First-principles data

Compound; Symmetry; System; Functional; Remark; Result; expt.
low-temperature Mn4Al11; -; nonmagnetic calculation; r2SCAN meta-GGA; -; "ρ 4.19 g/cm³; atomization energy per atom 3.66 eV atom⁻¹; density of states at the Fermi energy 0.427 per eV per atom"; -
Hf2TiC2; Fddd; -; r2SCAN+rVV10; -; atomic volume 13.9 A^3/atom; -
MAX-phase Hf2AlC (10-11); -; -; r2SCAN meta-GGA; -; surface energy γ 2.19 J/m²; -
Rb4BiAl(IO3)10; C2; -; r2SCANh; -; atomic volume 17.4 A^3/atom; -
LaCO; C2/m, no. 12; -; r2SCAN meta-GGA; -; E_form -2.13 eV atom⁻¹; formation enthalpy = -1339 kJ/mol for La2O2C2 (CO equilibrium pressure over La2O3 + C)
BaCa11(O2)6F12; P1, no. 1; -; HSE06 hybrid DFT; -; calculated band gap with SOC 5.65 eV; -
lithiotantite (LiTa3O8); -; -; HSE06 hybrid DFT; -; calculated band gap 5.25 eV; -
FeVSbO6; P4_2nm, no. 102; -; r2SCAN+U+rVV10; -; bulk elastic modulus 231 GPa; -
Al2CS; Pna2_1, no. 33; -; r2SCAN meta-GGA; -; "ρ 2.68 g/cm³; ΔE vs. competing phases -32 meV per atom; atomization energy per atom 5.17 eV atom⁻¹"; -
Sr7GeTa32O88; P312, no. 149; -; r2SCAN meta-GGA; -; "ρ 7.82 g/cm³; ΔE vs. competing phases 7 meV per atom; atomization energy per atom 7.24 eV atom⁻¹"; -
Li16Fe8B7CO32; C2, no. 5; -; HSE06 hybrid DFT; -; "ρ 3.20 g/cm³; ΔE vs. competing phases 64 meV per atom"; -
AgBSe2; Cc; -; r2SCAN+rVV10; -; E_form -0.13 eV atom⁻¹; -
Hf3ZrN; Cm; dilute P solute; r2SCAN meta-GGA; -; "enthalpy of dissolution per P atom -1.34 eV; heat of solution of phosphorus at its solubility limit 2.36 eV; lattice volume change per dissolved phosphorus atom 13.9 Å³"; -
ScZrNi2Sn2 intermetallic; R3m, no. 160; (0001) surface, nonmagnetic calculation; r2SCAN meta-GGA; -; surface energy γ 1.51 J/m²; -
PrAlTeO6; P-31c; -; HSE06 hybrid DFT; without spin-orbit coupling; "n-type Fermi surface complexity factor Nv*K* from HSE06 1; HSE06 electron effective mass along the lightest direction 0.51 m₀; HSE06 conduction-band effective mass in the heavy-mass direction 0.71 m₀; smallest HSE06 direct gap between the first and second conduction bands near the band edge 0.56 eV; assured electron complexity factor (HSE06) 1; assured HSE06 electron DOS effective mass 0.54 m₀"; -
magnesium cobalt silicide MgCo7Si16; Fm-3m, no. 225; -; r2SCAN meta-GGA; -; magnetic moment per atom 0.00 μ_B/atom; -